First-principles data

Within DFT (PBEsol), FeCSi in C2/m (no spin) is found to have a volume of 9.4 Å³ per atom.
Pt₆Hf₂C in Fm-3m, no. 225 was studied in HSE06 hybrid DFT, where its density of states within about 0.2 eV of the Fermi level equals 0.450 states/eV per atom.
Li2MgCdN2 in R3m (on the lattice of Li2MgZnN2) was studied in r2SCAN meta-GGA, where its mean electron mass equals 0.23 electron masses.
Ga4P2AsSb in P3m1 (+1.5% biaxial strain in the (0001) plane) was studied in HSE06 hybrid DFT, where its calculated band gap equals 0.21 eV.
Within optB88-vdW, Hf₃Te₂ in I4/mmm, no. 139 (+2.25% uniaxial strain along [100]) is found to have a calculated band gap of 0.00 eV.
Nb2Pt in I4/mcm was studied in HSE06 hybrid DFT, where its calculated band gap equals 0.00 eV. In the lab, Nb2Pt (P42/mnm) shows a band gap of 0 eV (a metal, no gap).
Zr₄AsSe₅ in C2/m, no. 12 was studied in r2SCAN+SOC, where its density of states within about 0.2 eV of the Fermi level equals 0.394 states/eV per atom.
Within OFR2, NbMnRhAl in F-43m is found to have a density of states within about 0.2 eV of the Fermi level of 0.039 states/eV per atom.
Within PET-OMat-S+D3(BJ) (machine-learned potential), Zn₂Mg₂CdSeTe₄ in Cm, no. 8 is found to have an energy of formation of -0.58 eV per atom.
Within OFR2, Cd₂AgCu₃Si₂S₈ in C2, no. 5 is found to have a mean electron mass of 0.19 electron masses.
Within DFT (PBEsol), BiAuOSe in P4/nmm, no. 129 is found to have an energy of formation of -0.58 eV per atom.
ReTaGe in P-62m, no. 189 was studied in DFT (PBEsol), where its energy of formation equals -0.21 eV per atom.
Within N12, Hg4SSeTe2 in I-4 is found to have a volume of 31.3 Å³ per atom.
Within r2SCAN meta-GGA, Co₂TiTa in P4/mmm, no. 123 is found to have a lattice constant a of 4.363 Å, a lattice constant c of 2.834 Å, a density of 10.67 g/cm³, a mean distance to the nearest neighbour of 2.601 Å, a shortest distance from Ta to its first shell of neighbours of 2.601 Å and a longest distance from Ta to its first shell of neighbours of 3.085 Å.
Within mTASK, Al4BSb5 in I-4m2 is found to have a mean electron mass of 0.21 electron masses.
Hg₆Cd₂S₅Se₃ in P3m1, no. 156 was studied in PET-OMat-S+D3(BJ) (machine-learned potential), where its lowest optical phonon at the zone centre (negative if imaginary) equals 14.09 cm⁻¹.
ZnMn₃Ca₄ in Pmm2, no. 25 (at 1.5 GPa) was studied in PBEsol+DMFT, where its calculated band gap equals 0.00 eV.
PbMgSSe in R3m, no. 160 (+1.2% uniaxial strain along [0001]) was studied in PET-OMat-S (machine-learned potential), where its energy relative to the unstrained cell equals 0.776 meV/atom and its uniaxial stress, positive in tension equals 0.892 GPa.
ZrNi2Si3 in I4/mmm was studied in MACE-MPA-0 (machine-learned potential), where its lowest optical phonon at the zone centre (negative if imaginary) equals 61.79 cm⁻¹.
Within DFT-LDA, RhCo3 in Imm2 is found to have a volume of 11.0 Å³ per atom.
SnHf₂SiO₈ in Imm2, no. 44 was studied in r2SCAN meta-GGA, where its density equals 7.835 g/cm³, its mean distance to the nearest neighbour equals 1.906 Å, its lattice constant a equals 6.542 Å, its lattice constant b equals 6.636 Å, its lattice constant c equals 6.168 Å and its mean distance from the Hf site to its 6 nearest neighbours equals 2.068 Å.
PdNiCo₆ in Pm, no. 6 (Pm order with 56% unlike pairs) was studied in DFT (PBEsol), where its energy of formation equals 0.04 eV per atom.
Within HSE06 hybrid DFT, NiBeMg₅O₈ in Immm, no. 71 is found to have a calculated smallest direct gap of 3.557 eV.
SnAlPt₂Ca in P4/nmm, no. 129 (+2% uniaxial strain along [110]) was studied in r2SCAN meta-GGA, where its density of states within about 0.2 eV of the Fermi level equals 0.512 states/eV per atom, its energy relative to the unstrained cell equals 0.329 meV/atom and its uniaxial stress, positive in tension equals 0.402 GPa.
Within PBEsol+SOC, V₂SnHf₂Se₁₀ in P-3m1, no. 164 is found to have a density of states within about 0.4 eV of the Fermi level of 0.428 states/eV per atom, a largest spin moment on one atom of 1.302 μB and a largest orbital moment on one atom, in size of 0.021 μB.
Sn₆BiPt in R-3, no. 148 was studied in DFT (PBEsol), where its density of states within about 0.2 eV of the Fermi level equals 0.475 states/eV per atom.
Hf₃Si₂ in P4/mbm, no. 127 was studied in DFT (PBEsol), where its volume equals 17.6 Å³ per atom.
Within HSE06 hybrid DFT, WBa₂O₅ in Pnma, no. 62 (+0.5% biaxial strain in the (001) plane) is found to have a calculated smallest direct gap of 4.367 eV, an energy relative to the unstrained cell of 0.171 meV/atom and a mean in-plane stress, positive in tension of 0.663 GPa. In experiments on unstrained WBa2O5 (Pnma), the band gap is 3.9 eV (powder, UV-vis diffuse reflectance).
Al₆Co₅Mn in Cmmm, no. 65 was studied in r2SCAN meta-GGA (remark: doubtful), where its energy of formation equals -0.47 eV per atom.
Within MS0, C22H12S4 in P-1 (at 3 GPa) is found to have a mean electron mass of 2.94 electron masses.
Within r2SCAN+rVV10, Nb₂FeS₆ in Cm, no. 8 (Cm order with 67% unlike pairs) is found to have a volume of 18.3 Å³ per atom.
In₄N₂PAs in Amm2, no. 38 was studied in r2SCAN meta-GGA, where its volume equals 20.8 Å³ per atom.